Calculations on rhombohedral CaO2Tl2 (No. 166) with r2SCAN+rVV10 yield an electron density-of-states effective mass of 2.20 m0, a minimum directional electron effective mass of 0.59 m0, an electron effective mass in the heaviest direction of 2.52 m0, an energy separation to the next conduction band at the CBM of 0.64 eV, a m*_DOS,h of 4.69 m0 and a smallest principal effective mass of holes of 0.60 m0. With r2SCAN with independent particles and HSE06's gap, we obtain for tetragonal BaMg3N4Ti (No. 88) an optical absorption coefficient α at 589 nm of 0.00 per μm. Calculations on Li8Ta2O5F4 (P2/m) with r2SCAN+rVV10 yield a ΔEf of -2.7 eV atom⁻¹. With r2SCAN+D4, we obtain for GaSe (P-3m1) a conduction-band effective mass of 0.15 m0. In the lab, GaSe (phase not stated) shows an electron mass of 0.5 m_e (in the basal plane). With r2SCAN meta-GGA, we obtain for rhombohedral Bi2SrTe4 (No. 166) a total magnetic moment per atom of 0.0 Bohr magnetons per atom. Calculations on Cs2PdI4Br2 (Imm2) with r2SCAN+rVV10, averaged at 300 K yield a mean hole effective mass mh* of 1.333 m0. Calculations on Pa2Os3Al9 (Cmcm) with r2SCAN meta-GGA yield a ΔEf of -0.6 eV atom⁻¹. Calculations on trigonal In3PS2 (No. 156) (gap: HSE06, wavelength: 589, thickness: 500) with PBE with spin-orbit coupling, by independent particles and with the shift to HSE06's gap yield a high-frequency dielectric constant in the independent-particle approximation with spin-orbit coupling of 8.20. Calculations on hexagonal AlB2Ti2 (No. 187) with GGA-PBEsol yield a resistivity ρ at 300 K of 14 μΩ cm. With r2SCAN meta-GGA, we obtain for cubic CaHg2Mg (No. 225) a calculated density of 8.27 g/cm3, an energy above the lowest-energy combination of other phases of -18 meV/atom, a crystal binding energy relative to isolated atoms of 1.64 eV atom⁻¹ and a density of states at the Fermi level of 0.47 per eV per atom. With r2SCAN meta-GGA, we obtain for monoclinic Br6Cl2Li6Mg (No. 8) an ion-clamped dielectric constant of 2.58, a min ω_opt(Γ) of 39 cm⁻¹ and a maximum phonon frequency ω_max at Γ (with NAC) of 410 cm⁻¹. With r2SCAN+rVV10, we obtain for monoclinic Rb2SnTe4Zr (No. 15) a calculated density of 4.91 g/cm3, an energy above the lowest-energy combination of other phases of 21 meV/atom and a crystal binding energy relative to isolated atoms of 3.61 eV atom⁻¹. With HSE06 hybrid DFT, we obtain for tetragonal CuInSnTe4 (No. 82) a calculated Eg of 0.6 eV. Calculations on CaPtGe (Pnma) with r2SCAN, from the optical spectrum yield a plasma frequency of the conduction electrons of 4.08 eV. Calculations on tetragonal BrClCs2F2 (No. 123) with r2SCAN meta-GGA yield a calculated Eg of 3.3 eV. Calculations on monoclinic Ag4S7Te (No. 6) with r2SCAN meta-GGA yield a ΔEf of -0.1 eV atom⁻¹. With r2SCAN+rVV10, we obtain for monoclinic H2K2PbS3 (No. 8) a ΔEf of -0.8 eV atom⁻¹. Calculations on tetragonal Au2Y3 (No. 127) with GGA-PBEsol yield a ΔEf of -0.7 eV atom⁻¹. Calculations on tetragonal PbHfO3 (lead hafnium oxide) (No. 108) with HSE06 hybrid DFT yield a calculated direct gap Eg^dir of 3.74 eV, a calculated density of 10.18 g/cm3 and an energy above the lowest-energy combination of other phases of 41 meV/atom. As measured, PbHfO3 (perovskite, Pbam) has a band gap of 3.4 eV (optical measurement). With r2SCAN+rVV10, we obtain for tetragonal Br2Cl2IK (No. 121) a total magnetic moment per atom of 0.0 Bohr magnetons per atom. With r2SCAN meta-GGA, we obtain for BaTc4P2 (Cmmm) a calculated density of 7.50 g/cm3, an energy above the lowest-energy combination of other phases of 52 meV/atom, a crystal binding energy relative to isolated atoms of 5.45 eV atom⁻¹ and a density of states at the Fermi level of 0.75 per eV per atom. With anisotropic Eliashberg theory in PBEsol, we obtain for rhombohedral As3Pb4 (No. 166) a superconducting transition temperature from anisotropic Eliashberg theory of 0.4 K. With r2SCAN+rVV10, we obtain for monoclinic NbTaTe4 (No. 10) a calculated Eg of 0.0 eV. Calculations on Ba3Ge4Ta6O26 (P-62m) with r2SCAN meta-GGA yield a V/N of 15 Å³ per atom.